First-principles data

## intermetallic CoCu3 in No. 221
PBEsol results
wavenumber of the lowest-lying optical phonon at the Brillouin zone centre (negative if imaginary): 177.6 1/cm

## (110) L10 CoNi surface, 5.1 Å film
PBEsol results
net magnetic moment μ: 1.27 Bohr magnetons per atom

## Cd2HgSeTe2 in No. 156
PBE+D3 results
E_f: -0.36 eV/atom

## intermetallic Fe2Ni in No. 164
PBEsol results
density of states within about 0.4 eV of the Fermi energy: 1.303 states/eV per atom
spin polarization near the Fermi level: -35.89 %
highest spin moment of any atom: 2.368 Bohr magnetons

## (100) LaNiBP surface in No. 129, 6.0 Å film
PBE results
work function Φ: 3.21 eV

## TiSnS2Te2 in No. 156, tin-site bismuth, 1 in 4
r2SCAN+D3(BJ) results
substitution energy: 0.52 eV

## intermetallic Ti4Fe5CoGa2 in No. 38
SevenNet-0 (machine-learned potential) results
bulk elastic modulus: 151 GPa

## TaTi2Se6, P substituting for Se (next to 3 Ti) in a sheet, 5.56% P
r2SCAN+SOC results
density of states within about 0.4 eV of the Fermi energy: 0.382 states/eV per atom

## zinc cobalt bromide Zn3CoBr8, two-dimensional (2D) nanosheet
r2SCAN results
net magnetic moment μ: 0.25 Bohr magnetons per atom

## tungsten molybdenum selenide WMoSe4 in No. 51, neutral native tungsten interstitial, 24-atom cell
PBE+D3(BJ) results
maximum host-atom displacement: 1.050 angstrom

## Nb in Im-3m, (111) surface, 7.5 Å film
PBE results
density of states within about 0.2 eV of the Fermi energy: 1.060 states/eV per atom

## BiSbTe3 in No. 160, two-dimensional (2D) nanosheet, 2 layers
PBE+D3(BJ) results
harmonic mean of the directional hole effective masses: 0.229 m_0

## boron subarsenide (B6As)
HSE06 results
calculated direct gap E_g,dir: 3.608 eV
measured: B6As (R-3m): smallest direct gap = 3.46 eV (film, room-temperature spectroscopic ellipsometry)

## (11-20) wurtzite aluminum nitride surface, 4.7 Å film
HSE06@PBE results
IP: 6.26 eV
measured: AlN (P63mc): ionisation energy = 9.5 eV (air-exposed epitaxial film, unchanged after sputter and anneal, synchrotron ARUPS)

## barium titanium platinum oxide Ba4Ti2PtO10 in No. 64
PBE0 results
calculated widest DOS gap near the Fermi level E_F: 4.479 eV
calculated energy separation between the highest filled and lowest empty states: 4.479 eV

## (11-20) La2CCl surface in No. 166, 3.8 Å film
PBE results
density of states within about 0.2 eV of the Fermi energy: 1.015 states/eV per atom

## magnesium cadmium zinc oxide MgCdZn2O4 in No. 156
PBE+D3 results
electron band mass: 0.18 m_0

## TaNbP2O10 in P4mm, neutral O vacancy (site 3 of 4), 28-atom cell
PBE results
maximum host-atom displacement: 0.231 angstrom

## intermetallic PdAu in No. 166
SCAN results
remark: doubtful
density of states within about 0.4 eV of the Fermi energy: 0.629 states/eV per atom

## tantalum tin selenide TaSnSe4 in No. 164, tantalum-site zirconium, 1 in 4
LDA results
density of states within about 0.4 eV of the Fermi energy: 0.299 states/eV per atom

## gallium aluminum nitride GaAlN2 in No. 156, (11-20) facet, 9.4 Å film
PBE0@PBE results
calculated VBM–CBM gap: 4.34 eV

## GeSi2N4 in No. 160, nitrogen-site carbon (site 3 of 4), 1 in 16
MACE-MPA-0 (machine-learned potential) results
substitution energy: 2.57 eV

## magnesium zinc oxide Mg4ZnO5 in No. 166, neutral magnesium-site vacancy (site 2 of 2), 40-atom cell, from the pure elements
SevenNet-l3i5+D3(BJ) (machine-learned potential) results
defect formation energy: 7.56 eV

## (010) alpha-vanadia surface, 17.3 Å film
PBEsol results
IP: 6.59 eV

## diamond cubic Si in Fd-3m, (001) surface, 13.6 Å film, hydrogen-capped
r2SCAN results
electron affinity: 3.86 eV

## Ga4Se3S in No. 156, sulfur-site arsenic, 1 in 4
PBE+D3(BJ) results
a: 3.762 angstrom
unit cell dimension c: 15.44 angstrom
⟨d⟩ from the doped site to its 3 NNs: 2.427 angstrom
relative change in mean atomic volume: -0.063 %

## Cd6S4TeSe in No. 8
optB88-vdW results
density of states within about 0.4 eV of the Fermi energy: 0.122 states/eV per atom

## (001) B20 cobalt monosilicide surface, 4.4 Å film
PW91 results
remark: doubtful: it includes the strain energy of another functional's geometry
E_surf: 1.77 J/m2

## intermetallic LiPd2Sn in No. 225, neutral antisite tin on the lithium sublattice, 32-atom cell
PBEsol results
density of states within about 0.4 eV of the Fermi energy: 0.387 states/eV per atom

## (0001) intermetallic Au3In2Ga4 surface in No. 164, 10.8 Å film
PBEsol results
density of states within about 0.2 eV of the Fermi energy: 0.357 states/eV per atom

## Fe2Si in P-3m1, (10-10) surface, 13.6 Å film
PBE results
work function Φ: 4.62 eV

## 24H-cadmium(II) iodide, two-dimensional (2D) nanosheet, 4 layers
PBE+D3(BJ) results
cleavage energy E_cl: 0.22 J/m2